PBEsol, with independent particles run on BaAuSb (space group P63/mmc), gap: HSE06, wavelength: 365, period: 100, width: 30, height: 150 finished: film's refractive index n at 365 nm = 2.51, film's extinction coefficient k at 365 nm = 1.98
r²SCAN run on Sr2PtZn3 (space group Fmmm), (100) surface finished: surface energy = 0.77 J/m2
HSE06 run on Ag2CdZn3In2S8 (space group P1) finished: calculated band gap = 2.16 eV
r2SCAN+rVV10 run on Li5Ti8O16 (space group P1, #1) finished: volume = 9.5 Å³/atom
r²SCAN run on NdZnAsO (space group P4/nmm) (remark: 4f moments left out) finished: net magnetic moment = 0.00 μB/atom
Meep, on PBEsol run on B2 cobalt aluminide, gap: HSE06 finished: mask's difference in best focus between two pitches = 5.4 nm, contrast of the mask's dense lines = 97.1 %
r²SCAN run on Co2N (space group Pnnm) finished: formation energy = 0.19 eV/atom
r2SCAN+rVV10 run on t-zirconium dioxide finished: density = 6.09 g/cm³, energy above competing phases = 20 meV/atom, cohesive energy = 7.67 eV/atom; vs experiment: density 6.1 g/cm³ (tetragonal, high-temperature form); ZrO2 (phase not stated): cohesive energy 7.7 eV per atom (heat of atomization, solid oxide)
r²SCAN run on Ho2Ir2Si (space group C2/c) finished: spread of the superconducting gap over the Fermi surface in r2SCAN = 44 %, coherence length without defects in r2SCAN = 67 nm, London penetration depth without defects in r2SCAN = 87 nm, product of λ and the phonons' mean square energy in r2SCAN = 152 meV², logarithmic mean energy of the phonons that couple in r2SCAN = 10.3 meV
DD-RSH-CAM with spin-orbit coupling run on MgGeP2 (space group I-42d) finished: calculated band gap = 2.22 eV; vs experiment: MgGeP2 (sphalerite, F-43m): band gap 2.0 eV
AMSET (on r2SCAN's bands) run on monocalcium aluminate (space group P21/m, #11) finished: mobility of electrons in the photodiode = 18.2 cm²/(V s), mobility of holes in the photodiode = 24.4 cm²/(V s)
AMSET without the carriers' screening of phonons (r2SCAN's bands fitted to HSE06's, with spin-orbit coupling) run on HgZnSeS (space group R3m, #160) finished: mobility of electrons at 900 K by AMSET = 92 cm²/(V s), peak power factor with electrons at 900 K by AMSET = 4.1 μW/(cm K²), Seebeck coefficient with 10¹⁹ electrons per cm³ at 900 K by AMSET = -177 μV/K, peak figure of merit with electrons at 900 K for an assumed lattice = 0.29, mobility of electrons at 900 K by AMSET along the second-best axis = 92 cm²/(V s), rate at which polar phonons scatter electrons in the pure crystal at 900 K = 136.2 per ps
PBEsol run on Sc5MgIn3 (space group P63/mcm, #193) finished: volume = 22.1 Å³/atom
perturbation theory (r2SCAN) run on hexagonal lithium peroxide (space group P63/mmc, #194) finished: electronic permittivity, as AMSET was given it = 2.9
HSE06 run on GeS2 (space group I-42d) finished: calculated band gap = 3.79 eV; vs experiment: GeS2 (amorphous, glass): optical gap 3.2 eV (approximate)
DD-RSH-CAM with spin-orbit coupling run on La2Sn2O7 (space group Fd-3m) finished: calculated band gap = 5.53 eV; vs experiment: optical gap 3.93 eV (cubic, hydrothermal powder, 13 nm crystallites, from absorption edge, UV-vis diffuse reflectance)
HSE06 run on Ge3AsP2 (space group C2/m, #12) finished: calculated least direct gap = 1.24 eV
Boltzmann equation in r2SCAN+rVV10 run on chalcopyrite silver gallium telluride finished: share of the lattice thermal conductivity that is tunnelling between modes at 300 K by the Boltzmann equation in r2SCAN = 5.75 %, ratio of the lattice thermal conductivity in r2SCAN with dispersion forces at 300 K in the best direction to that in the worst = 1.04, lattice thermal conductivity in r2SCAN with dispersion forces at 300 K in the worst direction = 1.53 W/(m K), mean width of the phonons, as a share of their frequency, in r2SCAN with dispersion forces at 300 K = 3.3 %, mean lattice thermal conductivity at 300 K by the Boltzmann equation in r2SCAN = 1.57 W/(m K); vs experiment: thermal conductivity 1 W/(m K) (chalcopyrite, 300 K)
Boltzmann equation in the hybrid HSE06 run on stranskiite (CuZn2(AsO4)2) (remark: without scattering by spins) finished: ratio of the best direction's lattice thermal conductivity to the worst's at 300 K by the Boltzmann equation in HSE06 = 2.20, lattice thermal conductivity in its worst direction at 300 K by the Boltzmann equation in HSE06 = 3.32 W/(m K), mean lattice thermal conductivity at 300 K by the Boltzmann equation in HSE06 = 5.52 W/(m K)
r2SCAN+rVV10 run on Sr3In2P4 (space group Pnnm, #58) finished: net magnetic moment = 0.00 μB/atom
r2SCANh run on Zr3GeO8 (space group I-42m) finished: calculated least direct gap = 5.72 eV, calculated band gap with spin-orbit coupling = 5.51 eV, density = 6.02 g/cm³, energy above competing phases = 3 meV/atom
DD-RSH-CAM with spin-orbit coupling run on Ge2TeSe2 (space group Cc, #9) finished: calculated band gap = 1.88 eV
HSE06 run on PbCu2O2 (space group C2/c, #15) finished: calculated least direct gap = 1.91 eV, density = 7.83 g/cm³, energy above competing phases = 0 meV/atom; vs experiment: band gap 1.7 eV (powder, optical measurement)
r²SCAN run on CsEr6CI12 (space group R-3, #148) (remark: without scattering by spins) finished: lattice thermal conductivity along a at 300 K by the Boltzmann equation in r2SCAN = 0.32 W/(m K), lattice thermal conductivity along b at 300 K by the Boltzmann equation in r2SCAN = 0.32 W/(m K), lattice thermal conductivity along c at 300 K by the Boltzmann equation in r2SCAN = 0.42 W/(m K), mean lattice thermal conductivity with one isotope of each element at 300 K by the Boltzmann equation in r2SCAN = 0.35 W/(m K), lattice thermal conductivity in its best direction at 300 K by the Boltzmann equation in r2SCAN = 0.42 W/(m K)